Computed values

tetragonal potassium metaniobate, -3% uniaxial deformation along [001] / PET-MAD-S 1.6 (machine-learned potential) (remark: without LO-TO splitting) / top optical phonon 559 cm⁻¹ [measured: unstrained KNbO3 (orthorhombic perovskite, Amm2): highest zone-centre phonon 602 cm⁻¹ (ceramic, 300 K, Raman scattering)]
orthorhombic yttrium aluminum silicide Y2AlSi2 in Immm, no. 71 / DFT-LDA (remark: without LO-TO splitting) / top optical phonon 383 cm⁻¹
cubic calcium silver silicide Ca2AgSi in Fm-3m, no. 225 / WC (remark: without LO-TO splitting) / top optical phonon 222 cm⁻¹
monoclinic AlAsB3P3 in Pm, no. 6 / r²SCAN (remark: without LO-TO splitting) / top optical phonon 762 cm⁻¹
orthorhombic GePdPtSi in Pmc2_1, no. 26 / MACE-MPA-0 (machine-learned potential) (remark: without LO-TO splitting) / top optical phonon 331 cm⁻¹
rhombohedral sodium barium phosphide Na4BaP2 in R-3m, no. 166, lattice parameters set to Na4RaP2 values / r²SCAN (remark: without LO-TO splitting) / top optical phonon 242 cm⁻¹
tetragonal magnesium rhodium nickel carbide MgRh2NiC in P4/mmm, no. 123, -2.4% biaxial strain parallel to (110), zero out-of-plane strain / HSE (remark: without LO-TO splitting) / top optical phonon 588 cm⁻¹
tetragonal Br4Cs4FrH in I4/m, no. 87, +3% [100] uniaxial strain, lateral dimensions fixed / r²SCAN (remark: without LO-TO splitting) / top optical phonon 387 cm⁻¹